Computed values

Task: estimate the DFT-LDA result for trigonal ordered Zn0.5Cd0.5Te (P3m1) (SL with (m, n) = (1, 1)).
Answer: average electron effective mass 0.04 m_0

Q: What does DFT (PBE) give for CrS2 (I-42d)?
A: The magnetic moment is 0.67 μB/atom.

Task: estimate the r2SCAN meta-GGA result for orthorhombic CsSnIClBr (Pmmm) (SL with (m, n) = (3, 3)) (remark: doubtful: the k-mesh, or the interpolation on it, may be too coarse).
Answer: calculated band gap 0.45 eV

Q: What does PBE+D3(BJ) give for a two-dimensional crystal of ordered GaSe0.5S0.5 (parallel-stacked bilayer, S on top of Ga) (remark: doubtful)?
A: The ionization energy is 5.45 eV.

Task: estimate the DFT (PBEsol) result for monoclinic MnCoP4 (P2/m).
Answer: formation energy from the elements -0.63 eV/atom

Task: estimate the vdW-DF result for GeSi2 (I41/amd).
Answer: C44 68.16 GPa, VRH Poisson's ratio 0.181, Vickers hardness HV from an empirical formula 8.520 GPa, polycrystalline longitudinal sound velocity 6.779 km/s, vt (polycrystal) 4.230 km/s and θD^el 490.7 K

Q: What does r2SCAN+D3(BJ) give for monoclinic ordered WSSe0.75Te0.25 (Pm)?
A: The average bond length from W to its 6 closest atoms is 2.493 Å.

Task: estimate the PBEsol+U result for cubic strontium zirconate.
Answer: average electron effective mass 0.48 m_0

Task: estimate the r2SCAN+rVV10 result for a sheet of MoTe2 (two layers, turned 180°, Te over Te).
Answer: ionization energy 5.05 eV

Task: estimate the DFT (PBEsol) result for hexagonal PdPtAu2 (P-6m2) (SL with (m, n) = (4, 4)).
Answer: D(E) averaged from about 0.4 eV below to about 0.4 eV above EF 0.650 states/eV per atom

Q: What does r2SCAN meta-GGA give for ZrNbN2 (C2/m)?
A: The ρ is 7.779 g/cc, the avg. NN distance rNN is 2.230 Å, the lattice parameter along the a axis is 12.26 Å, the b is 3.073 Å, the lattice parameter c is 5.335 Å and the interaxial angle β in the conventional cell is 115.7 °.

Task: estimate the DFT (PBEsol) result for monoclinic Pd2CoNiSi4 (P2_1/m) (SL with (m, n) = (2, 2)).
Answer: V/N 12.6 Å³/atom

Task: estimate the DFT-LDA result for a sheet of GeC (two layers, parallel, C over a hollow) (remark: doubtful).
Answer: ionization energy 4.86 eV

Task: estimate the rev-vdW-DF2 result for monoclinic ordered Sn0.25Ge0.75S0.5Se0.5 (Pm).
Answer: lattice parameter along the a axis 4.343 Å, b 3.871 Å, lattice parameter c 11.04 Å, ρ 5.000 g/cc, avg. NN distance rNN 2.508 Å and interaxial angle β in the conventional cell 90.42 °

Task: estimate the DFT (PBE) result for hexagonal ZrMoN2 (P-6m2).
Answer: D(E) averaged from about 0.4 eV below to about 0.4 eV above EF 0.290 states/eV per atom

Q: What does DFT (PBE) give for orthorhombic ZrTi2VSi4 (Pmmm)?
A: The formation energy from the elements is -0.46 eV/atom.

Task: estimate the DFT (PBE) result for Al2Ga2PAs2Sb (Amm2) (1 + 1 superlattice).
Answer: formation energy from the elements -0.33 eV/atom

Experimentally, V (Im-3m) has a band gap of 0 eV (a metal, no gap).
Task: estimate the DFT-LDA result for cubic vanadium (Im-3m).
Answer: calculated band gap 0.00 eV

Task: estimate the DFT (PBEsol) result for Hf3Zr3AlSn (R3) (1 + 1 superlattice).
Answer: formation energy from the elements -0.27 eV/atom

Q: What does HSE06@PBE give for a two-dimensional crystal of germanium selenide (parallel-stacked bilayer, Ge on top of Se) (remark: doubtful)?
A: The electron affinity χ is 4.04 eV.

Task: estimate the vdW-DF-C09 result for tetragonal ordered LiAg2Sn0.5Ge0.5 (P4/nmm) (SL with (m, n) = (2, 2)).
Answer: calculated band gap 0.00 eV

Task: estimate the r2SCAN meta-GGA result for rhombohedral Pb2ZrRuO6 (R3m).
Answer: calculated band gap 0.00 eV

Task: estimate the DFT (PBE) result for cubic potassium tin iodide.
Answer: formation energy from the elements -0.95 eV/atom

Task: estimate the DFT-LDA result for a two-dimensional crystal of VAsBr (two stacked monolayers, same orientation, arsenic over hollow sites).
Answer: D(E) averaged from about 0.2 eV below to about 0.2 eV above EF 0.995 states/eV per atom, spin polarization around the Fermi energy -9.82 % and largest local spin magnetic moment μ_spin 0.483 μ_B

Q: What does PET-OMat-S (machine-learned potential) give for monoclinic PtRuNi2Ge4 (Pm)?
A: The VRH shear modulus G is 47.24 GPa, the Young's modulus E in the Hill approximation is 127.4 GPa, the highest zone-center phonon frequency of the computed cell is 272.9 cm⁻¹, the VRH Poisson's ratio is 0.348, the polycrystalline longitudinal sound velocity is 4.569 km/s and the vt (polycrystal) is 2.204 km/s.

Q: What does MACE-MPA-0 (machine-learned potential) give for trigonal GaAlCO (P3m1)?
A: The formation energy from the elements is -0.80 eV/atom.

When PdGe (Pnma) is measured, a = 5.8, b = 3.5 Å (powder, X-ray diffraction, on the paper's own axes).
Task: estimate the DFT (PBE) result for MnP-type PdGe (Pnma).
Answer: lattice parameter along the a axis 5.834 Å, b 3.586 Å, lattice parameter c 6.329 Å, ρ 8.982 g/cc, avg. NN distance rNN 2.517 Å and average bond length from Pd to its 10 closest atoms 2.765 Å

Task: estimate the r2SCAN+D3(BJ) result for a two-dimensional crystal of Ti2Te2P (double layer, interlayer rotation 180°, Te–Te eclipsed across the interface).
Answer: lattice parameter along the a axis 3.620 Å, avg. NN distance rNN 2.592 Å, thickness d from the bottommost to the topmost atom 16.57 Å and interlayer separation d (center to center) 10.28 Å

Q: What does SevenNet-0 (machine-learned potential) give for trigonal Au2AlPbO4 (P-3m1) (SL with (m, n) = (1, 1))?
A: The VRH shear modulus G is 27.89 GPa, the Young's modulus E in the Hill approximation is 78.38 GPa, the highest zone-center phonon frequency of the computed cell is 695.1 cm⁻¹, the VRH Poisson's ratio is 0.405, the polycrystalline longitudinal sound velocity is 4.167 km/s and the vt (polycrystal) is 1.664 km/s.

Task: estimate the DFT (PBE) result for rhombohedral ordered Al0.5In0.5P0.5As0.5 (R3m).
Answer: V/N 24.9 Å³/atom

Task: estimate the DFT (PBEsol) result for InGa3P4 (Pmm2).
Answer: V/N 21.3 Å³/atom

Task: estimate the DFT (PBEsol) result for orthorhombic ordered TaGe0.25Si1.75 (Imm2).
Answer: D(E) averaged from about 0.4 eV below to about 0.4 eV above EF 0.283 states/eV per atom